{"compound": "Mg2Zn3STe4", "space_group": "R3m", "system": "+1% biaxial strain in the (11-20) plane", "method": "CAM-B3LYP", "calculated direct gap Eg,dir [eV]": 4.471}
{"compound": "orthorhombic lead(II) oxide", "space_group": "Imm2", "method": "HSE06", "calculated direct gap Eg,dir [eV]": 2.458, "measured": "PbO (P4/nmm): smallest direct gap = 2.84 eV (300 K, optical absorption)"}
{"compound": "hexagonal Br1 Cd1 H1 O1", "space_group": "P6₃mc", "system": "(0001)-plane biaxial strain: +4.5%", "method": "AM05", "calculated direct gap Eg,dir [eV]": 1.630}
{"compound": "orthorhombic B3 N2 P1", "space_group": "C222", "system": "pressure: 6 GPa", "method": "LDA", "calculated direct gap Eg,dir [eV]": 1.335}
{"compound": "rhombohedral Al1 Cd1 O4 Sc1", "space_group": "R3m", "system": "in the unit cell of ScZnAlO₄", "method": "PBEsol", "calculated direct gap Eg,dir [eV]": 2.610}
{"compound": "trigonal Ge2 Se1 Sn4 Te5", "space_group": "P3m1", "method": "HSE06", "calculated direct gap Eg,dir [eV]": 0.373}
{"compound": "orthorhombic Hg1 Se3 Te1 Zn3", "space_group": "Pmm2", "method": "HSE06", "calculated direct gap Eg,dir [eV]": 1.280}
{"compound": "orthorhombic B1 Te1", "space_group": "Fmm2", "method": "DD-RSH-CAM", "calculated direct gap Eg,dir [eV]": 3.234}
{"compound": "BaPO3", "space_group": "Fm-3m", "method": "HSE06", "calculated direct gap Eg,dir [eV]": 3.210}
{"compound": "tetragonal Al2 In1 N1 P2", "space_group": "I4̄m2", "method": "HSE06", "calculated direct gap Eg,dir [eV]": 1.057}
{"compound": "tetragonal Ba1 N2 Ti1", "space_group": "P4/nmm", "method": "WC", "calculated direct gap Eg,dir [eV]": 0.806}
{"compound": "monoclinic Ba2 La1 O6 Ta1", "space_group": "C2/m", "system": "(001)-plane biaxial strain: -2%", "method": "HSE06", "calculated direct gap Eg,dir [eV]": 5.251}
{"compound": "γ-GeSi₂N₄", "system": "pressure: 2.5 GPa", "method": "HSE06", "calculated direct gap Eg,dir [eV]": 4.842}
{"compound": "trigonal Cl6 Mg1 Rb1 Sb1", "space_group": "P312", "method": "HSE06", "calculated direct gap Eg,dir [eV]": 4.441}
{"compound": "SrGa2O4", "space_group": "P21/m", "system": "on the lattice of SrIn2O4", "method": "AM05", "calculated direct gap Eg,dir [eV]": 2.082}
{"compound": "monoclinic C2 Ca1 N2 Se2", "space_group": "C2/c", "method": "LDA", "calculated direct gap Eg,dir [eV]": 2.766}
{"compound": "magnesium oxide", "system": "+3% [001]/[110] shear strain", "method": "MVS", "calculated direct gap Eg,dir [eV]": 5.848, "measured": "unstrained MgO (rock-salt, Fm-3m): band gap = 7.8 eV (approximate)"}
{"compound": "tetragonal C1 Ge1 Si2", "space_group": "I4̄2d", "system": "under biaxial strain of -2.25% in the (001) plane, other dimensions fixed", "method": "LDA", "calculated direct gap Eg,dir [eV]": 0.481}
{"compound": "hexagonal Mo2 Se2 Te4 W1", "space_group": "P6̄m2", "method": "LDA", "calculated direct gap Eg,dir [eV]": 0.794}
{"compound": "Cd7S6Se", "space_group": "R3m", "method": "HSEsol+SOC", "calculated direct gap Eg,dir [eV]": 1.417}
{"compound": "Cs2RbTlPd2S4", "space_group": "Cm", "system": "+2.25% shear strain between [001] and [010]", "method": "DD-RSH-CAM", "calculated direct gap Eg,dir [eV]": 2.813}
{"compound": "monoclinic ordered GeS₁.₅Se₀.₅", "space_group": "Pm", "method": "LDA", "remark": "doubtful: the gap is so narrow that the bands may be crossed or inverted", "calculated direct gap Eg,dir [eV]": 0.199}
{"compound": "zinc-blende cadmium oxide", "system": "pressure: 12 GPa", "method": "TPSSh", "calculated direct gap Eg,dir [eV]": 0.426, "measured": "CdO (Fm-3m) at ambient pressure: smallest direct gap = 2.28 eV"}
{"compound": "YLuTaAsO8", "space_group": "I-4m2", "method": "HSE06", "calculated direct gap Eg,dir [eV]": 5.884}